monoclinic B2SbAs in Cm ([100] axis strained uniaxially by +1%) was studied in r²SCAN-L, where its average volume per atom equals 16.0 Å^3/atom.

orthorhombic YRuPd in Imma was studied in DFT-PBEsol, where its N(E) within ~0.2 eV of E_F equals 0.718 states/eV per atom.

Zn7S5SeTe in R3m (+1.5% uniaxial strain along [0001]) was studied in DFT-r2SCAN, where its average volume per atom equals 21.4 Å^3/atom.

rhombohedral Sn5C2Ge3 in R3m was studied in DFT-r2SCAN, where its average volume per atom equals 23.5 Å^3/atom.

hexagonal cesium manganese bromide (CsMnBr3) in P63/mmc (under biaxial strain of -2% in the (0001) plane) was studied in DFT-PBEsol (remark: not the ground state; doubtful), where its hole effective mass (harmonic mean over directions) equals 1.007 m₀.

tetragonal HfPd5Al4 in P4/mmm was studied in DFT-PBEsol, where its E_form equals -0.85 eV atom⁻¹.

tetragonal MgY2Ni4Si3 in P-4m2 was studied in DFT-r2SCAN, where its ρ equals 5.631 g/cm³, its nearest-neighbor distance averaged over all atoms equals 2.460 angstrom, its cell parameter a equals 3.990 angstrom, its lattice constant c equals 9.654 angstrom and its average distance from the Si site to the atoms in its nearest-neighbour shell equals 2.343 angstrom.

cubic Sc2AsSb in Fd-3m was studied in SevenNet-l3i5 (machine-learned potential), where its speed of sound (shear waves, polycrystal) equals 2.347 km/s and its θ_D from elastic constants equals 275.4 K.

NiAs-type ZrTe in P63/mmc was studied in DFT-PBEsol (remark: doubtful), where its mean magnitude of the group velocity on the Fermi surface equals 3.533 10⁵ m/s.

Within PET-OMAD-S (machine-learned potential), cubic Ni3AgIn4 in Im-3m ([001], [110] shear strain component = +1.5%) is found to have an E(ε) − E(0) of 0.553 meV/atom and a shear stress of 0.746 GPa.

Within MACE-MPA-0 (machine-learned potential), tetragonal MgPt6Ga in P4/mmm is found to have a wavenumber of the lowest-lying optical phonon at the Brillouin zone centre (negative if imaginary) of 64.74 cm-1.

orthorhombic Nb3Cr5 in Cmmm was studied in DFT-PBEsol, where its ρ equals 8.251 g/cm³, its nearest-neighbor distance averaged over all atoms equals 2.575 angstrom, its cell parameter a equals 6.018 angstrom, its b equals 8.526 angstrom, its lattice constant c equals 4.226 angstrom and its mean Nb-site bond distance (CN = 8) equals 2.606 angstrom.

Within DFT-HSE06, orthorhombic Cs2Ca2PAs in Pmma is found to have a configurational energy (P4mm ordering taken as zero) of -0.956 meV/atom.

half-Heusler YNiSb (+1.6% biaxial strain parallel to (001), zero out-of-plane strain) was studied in DFT-PBEsol (remark: doubtful: the gap is so narrow that the bands may be inverted), where its electron effective mass equals 0.80 m₀.

Within DFT-r2SCAN, tetragonal Ti2W2N3 in I4/mmm is found to have a N(E) within ~0.2 eV of E_F of 0.334 states/eV per atom.

tetragonal Au3TaTe4 in P-42m (under biaxial strain of +2% in the (001) plane) was studied in DFT-r2SCAN, where its cell parameter a equals 6.289 angstrom, its lattice constant c equals 5.991 angstrom, its ρ equals 8.985 g/cm³, its nearest-neighbor distance averaged over all atoms equals 2.723 angstrom, its minimum first-shell distance around Ta equals 2.659 angstrom and its first-shell Ta bond distance (max.) equals 2.996 angstrom.

rhombohedral Lu3YO6 in R-3 was studied in DFT-PBEsol, where its electron effective mass equals 0.41 m₀.

Within HSE06+D3(BJ), C7H7NO3S in P-1 (at 6 GPa) is found to have a calculated lowest direct band-gap energy E_dir of 2.736 eV.

In3GaP4 in I-42m was studied in PET-OMat-S+D3(BJ) (machine-learned potential), where its elastic stiffness constant C44 equals 45.61 GPa, its Voigt-Reuss-Hill Poisson ratio ν_VRH equals 0.290, its Vickers hardness predicted by an empirical model equals 5.112 GPa, its longitudinal sound speed in the polycrystalline material equals 4.967 km/s, its speed of sound (shear waves, polycrystal) equals 2.703 km/s and its θ_D from elastic constants equals 310.8 K.

Within DFT-PBEsol, rhombohedral Ba4SSe3 in R-3m (remark: without LO-TO splitting) is found to have a highest phonon wavenumber at q = 0 (without LO–TO splitting) of 210 cm-1.

In the lab, unstrained CuAlS2 (I-42d) shows a volume of 18.38 Å³/atom (diffraction). Within DFT-HSE06, chalcopyrite copper aluminum disulfide (under biaxial strain of +1% in the (001) plane) is found to have an average volume per atom of 18.7 Å^3/atom.

Pt7In3 in C2/m (at 5 GPa) was studied in DFT-PBEsol, where its N(E) within ~0.2 eV of E_F equals 0.534 states/eV per atom.

Within EAM (force field), hexagonal Pt7Pd2 in P-62m is found to have a Hill-averaged shear modulus G_H of 39.32 GPa, a modulus of elasticity (Hill average) of 111.7 GPa, an elastic stiffness constant C11 of 279.6 GPa, an elastic stiffness constant C12 of 199.1 GPa, an elastic stiffness constant C13 of 193.4 GPa and an elastic stiffness constant C33 of 387.9 GPa.

Within EAM (force field), trigonal CoNi3Cu2 in P3m1 ([11-20] axis strained uniaxially by +1.2%) is found to have an average volume per atom of 11.3 Å^3/atom.

Within DFT-HSE06, tetragonal Gd3HfO in P-4m2 is found to have an average volume per atom of 23.8 Å^3/atom.

Ga4NP2As in Cm (+3% uniaxial strain along [001], other dimensions held) was studied in SOGGA, where its calculated VBM–CBM gap equals 0.00 eV.

monoclinic IrCu11 in C2/m was studied in DFT-r2SCAN, where its ρ equals 10.51 g/cm³, its nearest-neighbor distance averaged over all atoms equals 2.516 angstrom, its cell parameter a equals 8.497 angstrom, its b equals 7.716 angstrom, its lattice constant c equals 4.383 angstrom and its conventional unit cell angle β equals 101.4 deg.

rhombohedral Be2Zn3SSe4 in R3m was studied in DFT-PBEsol, where its E_form equals -0.70 eV atom⁻¹.

Within r²SCANh, perovskite KUO3 is found to have a total magnetic moment per atom of 0.20 μB/atom.

trigonal B2NSb in P3m1 was studied in rev-vdW-DF2, where its average volume per atom equals 13.9 Å^3/atom.

Within evGW0@r²SCAN, tetragonal BaCaHf2O6 in P4/mmm is found to have a calculated lowest direct band-gap energy E_dir of 5.899 eV.

tetragonal La2CoLiC in P4/mmm was studied in DFT-HSE06, where its elastic stiffness constant C33 equals 264.9 GPa, its elastic stiffness constant C44 equals 22.50 GPa, its Voigt-Reuss-Hill Poisson ratio ν_VRH equals 0.281, its longitudinal sound speed in the polycrystalline material equals 4.858 km/s, its speed of sound (shear waves, polycrystal) equals 2.682 km/s and its θ_D from elastic constants equals 323.3 K.